Crystal; Symmetry; Case; Functional; Remark; Result; experimental value
CoN; #216; under an applied pressure of 9 GPa; HSE06; -; "electronic density of states near the Fermi level (within about 0.2 eV) 0.571 states/eV per atom; avg. Fermi velocity vF 6.022 10⁵ m/s"; -
ZnCd3SeTe3; Pmm2; -; PET-MAD-S 1.6 (machine-learned potential); -; cell volume per atom 31.8 Å³/atom; -
MoPd2; #166; -; PBEsol; -; "in-plane ρλ product 5.348 10⁻¹⁶ Ω m²; ρλ along the c-axis 8.920 10⁻¹⁶ Ω m²"; -
BaNiO3; #186; +1% biaxial strain parallel to (0001); PBEsol; -; cell volume per atom 13.2 Å³/atom; unstrained BaNiO3 (P63mc): volume = 13.20 Å³/atom (diffraction)
Lu2C; #164; -; r2SCAN; -; "density ρ 9.651 g/cm3; mean nearest-neighbour distance 2.398 angstrom; length of lattice vector a 3.479 angstrom; c-axis lattice parameter 5.943 angstrom; mean bond length between the Lu site and its 3 nearest neighbours 2.398 angstrom"; -
Ba2ZnO2Br2; C2/m; -; r2SCAN+D4; doubtful: it includes the strain energy of another functional's geometry; heat of formation -2.50 eV/atom; -
Li2Cd2PSb; R3m; -; PBEsol; -; heat of formation -0.39 eV/atom; -
PbBi2SnO6; #146; -; PBEsol; -; cell volume per atom 15.7 Å³/atom; -